Computed values

- orthorhombic CaCoF5 (Immm): SCAN+rVV10 computed VBM–CBM gap 1.43 eV
- rhombohedral Ta3Ti3Ir2 (R32): HSE06 computed VBM–CBM gap 0.00 eV
- monoclinic Ta8Nb3 (C2/m), at 3 GPa: r2SCAN computed VBM–CBM gap 0.00 eV
- NpBr3 (P63/m): HSE06 computed VBM–CBM gap 3.31 eV
- zeta-niobium pentoxide: evGW0@r²SCAN computed VBM–CBM gap 4.19 eV; vs measured: Nb2O5 (phase not stated): band gap = 3.48 eV
- tetragonal Ta5Cr4 (I4/mmm), -3% biaxial (110) strain at constant perpendicular cell length: PBEsol computed VBM–CBM gap 0.00 eV
- CSe2 (Cmce): r²SCAN0 computed VBM–CBM gap 3.43 eV
- CuCNS (P63mc), +2.25% shear strain between [0001] and [11-20]: GLLB-SC computed VBM–CBM gap 3.93 eV; vs measured: unstrained CuCNS (P63mc): band gap = 3.6 eV
- tetragonal Cs2NaSbO4 (I-4), at 1.5 GPa: HSE06 computed VBM–CBM gap 4.62 eV
- rhombohedral Al6Se3S2 (R-3m), constrained to the In6Se3S2 lattice: r2SCAN computed VBM–CBM gap 0.00 eV
- monoclinic HfZn3AlGa2 (C2/m), 33% unlike-species pairs, C2/m ordering: PBEsol computed VBM–CBM gap 0.00 eV
- tetragonal ordered Sr0.25Ca0.75Mg (P4/mmm): HSE06 computed VBM–CBM gap 0.00 eV
- WOs3P6Sb2 (Cm), on the lattice of WMo3P6Sb2: HSE06 computed VBM–CBM gap 0.00 eV
- triclinic CdAuF5 (P-1), constrained to the CaAuF5 lattice: HSE06 computed VBM–CBM gap 4.12 eV
- Pb2STe (R3m), +0.5% biaxial strain in the (0001) plane: vdW-DF computed VBM–CBM gap 0.77 eV
- triclinic ordered ZnAs0.75P1.25 (P1), constrained to the Cd4As3P5 lattice: LMBJ computed VBM–CBM gap 1.92 eV
- orthorhombic Ta3Nb2Fe (Cmmm), (001)-layered antiferromagnetic order: HSE06 computed VBM–CBM gap 0.00 eV
- ZrNbMo2Si2 (Pmn21): HSE06 computed VBM–CBM gap 0.00 eV
- monoclinic Fe2Pt2PdNi2 (C2/m), -0.5% uniaxial deformation along [001]: BEEF-vdW computed VBM–CBM gap 0.00 eV
- trigonal Sn2PtTe6 (P-3m1): LDA+SOC computed VBM–CBM gap 0.00 eV
- orthorhombic TaSe5 (Cmcm), (100)-plane biaxial strain: +1%: HSEsol computed VBM–CBM gap 0.00 eV
- rhombohedral Ti2CoNiSi2 (R3m): HISS computed VBM–CBM gap 0.00 eV
- Ba3Sn2Ge2 (Immm): r2SCAN computed VBM–CBM gap 0.00 eV
- cubic NiTaF6 (Fm-3m), constrained to the PdTaF6 lattice: r2SCAN computed VBM–CBM gap 0.00 eV
- CoAu3In3Sn (Pmm2), spins alternating (100) planes: optPBE-vdW computed VBM–CBM gap 0.00 eV
- orthorhombic Ca3SiO (Imma), +1% uniaxial deformation along [100]: GW (G0W0 from r²SCAN) computed VBM–CBM gap 0.93 eV; vs measured: unstrained Ca3SiO (Imma): band gap = 0.87 eV (powder, diffuse reflectance)
- triclinic Ca2AlCrF10 (P-1), at 6 GPa: HSE06 computed VBM–CBM gap 5.70 eV
- tetragonal CaIn2Sb (P4/mmm): HSE06 computed VBM–CBM gap 0.00 eV
- orthorhombic MnFeCo20Ni2 (Amm2): HSE06 computed VBM–CBM gap 0.00 eV
- SiSn (I-4), +1.6% biaxial strain in the (001) plane: PBEsol computed VBM–CBM gap 0.35 eV
- La2Ni3ZnSb4 (P-4m2), +1% uniaxial strain along [110]: HSE06 computed VBM–CBM gap 0.00 eV
- triclinic C14H14N4O4 (P-1), at 0.5 GPa: r²SCAN+D3(BJ) computed VBM–CBM gap 1.90 eV